Simulation summary

## Ti15S28 [P312]
r2SCAN+D4 results
theoretical VBM–CBM gap: 0.00 eV

## Zr2CuYO6 [R-3m]
HSE06 hybrid DFT results
theoretical VBM–CBM gap: 4.21 eV

## Al3Cu2Sr [P6/mmm]
r2SCAN meta-GGA results
theoretical VBM–CBM gap: 0.00 eV

## Sc3Ti2B4C2H2 [R-3m]
r2SCAN meta-GGA results
theoretical VBM–CBM gap: 0.00 eV

## Y4Ta11ReO36 [P1]
r2SCANh results
theoretical VBM–CBM gap: 1.50 eV

## Zr3O3N2 [P-1]
r2SCAN meta-GGA results
theoretical VBM–CBM gap: 2.72 eV

## Cd2I3 [P-3m1]
HSE06 hybrid DFT results
theoretical VBM–CBM gap: 2.54 eV

## Zn31PbS32 [P-43m]
HSE06 hybrid DFT results
theoretical VBM–CBM gap: 2.34 eV

## TaMnFeSi [F-43m]
HSE06 hybrid DFT results
theoretical VBM–CBM gap: 1.28 eV

## W2LuTlO8 [C2/c]
r2SCAN meta-GGA results
theoretical VBM–CBM gap: 3.28 eV

## CaTa4O11 [P6322]
HSE06 hybrid DFT results
theoretical VBM–CBM gap: 5.15 eV
experiment: band gap 4.4 eV (powder)

## Yb5PtSe4 [I4/m]
HSE06 hybrid DFT results
theoretical VBM–CBM gap: 1.56 eV